DFT results

Within rSCAN, O3-ScNaO2 is found to have a computed bandgap of 4.54 eV.
Within DFT-PBEsol, FeF2 [P42/mnm] is found to have a bulk modulus K of 112 GPa. Experimentally, FeF2 (P42/mnm) has a bulk modulus of 100 GPa (rutile, single crystal, 298 K, isothermal, K' fixed at 4.65, X-ray diffraction compression).
barium metasilicate [Amm2, orthorhombic] (-1% (001) biaxial strain) was studied in DFT-PBE, where its computed bandgap equals 3.35 eV.
LiBGeO4 [I-4] was studied in DFT-PBEsol, where its static dielectric constant κ equals 6.6. In the lab, LiBGeO4 (I-4) shows a static permittivity of 6.28 (polycrystal, 97% dense, Hakki-Coleman microwave resonator).
Within PET-OMat-S (machine-learned potential), 2H-elemental silver (+1.2% (10-10) biaxial strain) (remark: without LO-TO splitting) is found to have an ω_max(Γ) of 149 cm-1.
BiY2SbO7 [Imma, orthorhombic] ([001]–[010] shear strain: +3.6%) was studied in DFT-PBE (remark: doubtful), where its electron effective mass m* equals 0.73 m₀.
Cu2CdSr2Bi2O8 [I4/mmm, tetragonal] was studied in r²SCAN+rVV10 (remark: doubtful), where its DOS near EF (about ±0.4 eV) equals 0.159 states/eV per atom.
RhRu5 [Pmm2, orthorhombic] (+3% uniaxial strain parallel to [100]) was studied in DFT-PBE, where its DOS near EF (about ±0.4 eV) equals 0.943 states/eV per atom, its strain energy equals 16.53 meV per atom and its σ (uniaxial, tension positive) equals 12.22 GPa.
Within PET-OMat-S (machine-learned potential), ordered PbS0.5Se0.5 [C2/m, monoclinic] is found to have a lowest zone-center optical phonon frequency (negative if imaginary) of 19.53 cm-1.
ReMo2HfS8 [P3m1, trigonal] was studied in DFT-r2SCAN, where its DOS near EF (about ±0.4 eV) equals 0.219 states/eV per atom, its spin polarisation near the Fermi level equals 33.86 % and its largest on-site spin moment equals 0.647 μ_B.
AlTi2N [P6_3/mmc, hexagonal] was studied in DFT-PBEsol, where its DOS near EF (about ±0.2 eV) equals 0.459 states/eV per atom.
Within SevenNet-0 (machine-learned potential), IrZrSr3O7 [I4mm, tetragonal] is found to have an average volume per atom of 14.7 A^3/atom.
MgZnO2 [Ima2] (+1.5% uniaxial strain along [010]) was studied in MACE-MPA-0 (machine-learned potential), where its strain energy equals 1.024 meV per atom and its σ (uniaxial, tension positive) equals 1.763 GPa.
Within DFT-PBEsol, hexagonal diamond silicon [P6_3/mmc, hexagonal] is found to have an average volume per atom of 20.1 A^3/atom. In experiments on Si (Fd-3m), the volume is 20.02 Å³/atom (300 K, diffraction).
CrTiCSi [R3m, rhombohedral] (at p = 6 GPa) was studied in revTPSS, where its average volume per atom equals 11.3 A^3/atom.
Within HSE06@PBE, alpha-quartz silicon dioxide is found to have a computed min. direct gap of 8.094 eV. Experimentally, SiO2 (P42/mnm) has an optical gap of 8.75 eV (single crystal, 290 K, optical absorption threshold).
ordered Sc0.8In0.2N [C2/m, monoclinic] was studied in DFT-PBEsol, where its bulk modulus K equals 205 GPa.
layered hexagonal scandium mononitride was studied in DFT-PBE (remark: doubtful), where its mean high-frequency relative permittivity equals 8.034 and its directionally averaged long-wavelength refractive index equals 2.834. Experimentally, ScN (Fm-3m) has an electronic permittivity of 8.3 (film, spectroscopic ellipsometry) and a refractive index of 2.46.
Within DFT-PBE, orthorhombic magnesium germanium nitride [Pna2_1, orthorhombic] ((001)-plane biaxial strain: -2.25%, cell clamped out of plane) is found to have a lowest zone-center optical phonon frequency (negative if imaginary) of 154.1 cm-1, a mean high-frequency relative permittivity of 4.894 and a directionally averaged long-wavelength refractive index of 2.212.
Within DFT (LDA), MnCrB8 [C2/m, monoclinic] is found to have a net spin moment of 0.05 Bohr magnetons per atom.
Within DFT-PBEsol, VTaTe2 [R-3m, rhombohedral] is found to have a computed bandgap of 0.00 eV.
Within MACE-MPA-0 (machine-learned potential), Al2InF9 [P4/mmm, tetragonal] (at p = 1.5 GPa) is found to have an average volume per atom of 14.3 A^3/atom.
ordered Sn0.125Ge0.875 [Amm2, orthorhombic] (+2% uniaxial strain parallel to [100]) was studied in PET-OMAD-S (machine-learned potential), where its average volume per atom equals 24.5 A^3/atom.
Within PBE+U, Cr4La2Ba2O11 [Cmmm, orthorhombic] is found to have an average volume per atom of 13.2 A^3/atom.
AuLiO [I4/mmm, tetragonal] was studied in DFT-PBE, where its directionally averaged hole effective mass (harmonic mean) equals 1.779 m₀, its G_VRH equals 23.34 GPa, its Young's modulus (Voigt–Reuss–Hill average) equals 62.82 GPa, its C11 equals 112.3 GPa and its C12 equals 70.04 GPa.
Within DFT-r2SCAN, sederholmite (nickel(II) selenide) (at p = 2.5 GPa) is found to have a DOS near EF (about ±0.2 eV) of 0.624 states/eV per atom and a ⟨vF⟩ of 4.140 10⁵ m/s.
Within PBE0@PBE, a nanosheet of Ga2Bi2SeTe2S3 is found to have a computed bandgap of 1.47 eV.
Within DFT-r2SCAN, zinc-blende GaP [F-43m] is found to have a G_VRH of 56.01 GPa, a Young's modulus (Voigt–Reuss–Hill average) of 139.3 GPa, a C11 of 143.0 GPa, a C12 of 64.07 GPa and a C44 of 70.84 GPa. In experiments on it, the shear modulus is 55.3 GPa (isotropic average of measured elastic constants), the Young's modulus is 140 GPa, the C11 is 142 GPa (cubic, single crystal, 298 K), the C12 is 62 GPa (zincblende, 300 K) and the C44 is 70.47 GPa (zincblende, single crystal, 300 K, n-type, 1-8e16 cm-3).
diamond (carbon) (-0.5% (001) biaxial strain) was studied in DFT-r2SCAN, where its static dielectric constant κ equals 5.8. When unstrained C (diamond, Fd-3m) is measured, the static permittivity is 5.7 (CVD).
Within DFT-r2SCAN, a nanosheet of Nb2PdS3Se3 (strained +4.8% along both in-plane axes) is found to have a DOS near EF (about ±0.2 eV) of 0.136 states/eV per atom, a strain energy of 49.83 meV per atom and an average in-plane stress (tensile positive) of 4.420 N/m.
Within DFT-PBE, Mn2NCl [P3m1] is found to have a lattice constant a of 3.173 Å, a c-axis lattice parameter of 6.115 Å, a crystal density of 4.962 g/cc, an average nearest-neighbour interatomic distance of 1.997 Å, a shortest bond length from Cl to its first coordination sphere of 2.446 Å and a maximum first-shell Cl–neighbour separation r_max of 2.485 Å.
Within PBE+D3(BJ), ReTiS2Se2 [P-6m2, hexagonal] (-2.25% (0001) biaxial strain) is found to have a DOS near EF (about ±0.2 eV) of 0.824 states/eV per atom, a spin polarisation near the Fermi level of 6.67 %, a strain energy of 7.904 meV per atom and an average in-plane stress (tensile positive) of -2.558 GPa.